formula, space group, case, functional, remark, result, experiment
ZnAg2GeS2Se2, Fmm2, -, GW (G0W0@r2SCAN), -, "calculated direct gap E_g,dir 1.102 eV", -
AgCo3Ru, R3m, under 2 GPa pressure, PBEsol, -, net spin moment 0.93 Bohr magnetons per atom, -
C4H10N2O4, P212121, -, HSE06+D3, -, a-axis length 5.600 Å; cell parameter along the b axis 9.542 Å; unit-cell parameter c 11.65 Å; mass density 1.602 g/cm3; average nearest-neighbor distance 1.092 Å; shortest H–X distance (X in the first shell) 0.975 Å, "a = 5.593, b = 9.827, c = 11.808 Å (diffraction, on the paper's own axes)"
AlVCu2O4, P-3m1, -, PBEsol, doubtful, average volume per atom 9.9 Å³ per atom, -
PbSrSTe, R3m, -, WC, -, orientationally averaged effective hole mass (harmonic average) 0.451 m_0, -
HfCu2P2, P-3m1, "biaxial ε_∥ = -0.5%, (0001) plane", r²SCAN, -, out-of-plane strain ε_⊥ for the (0001) orientation 0.355 %, -
rocksalt tantalum(IV) carbide, -, "biaxial ε_∥ = +1.6%, (001) plane", rVV10, doubtful, E_strain 13.34 meV/atom, -
B1 yttrium(III) nitride, -, -, QSGW, -, calculated bandgap energy 1.37 eV, band gap = 1.5 eV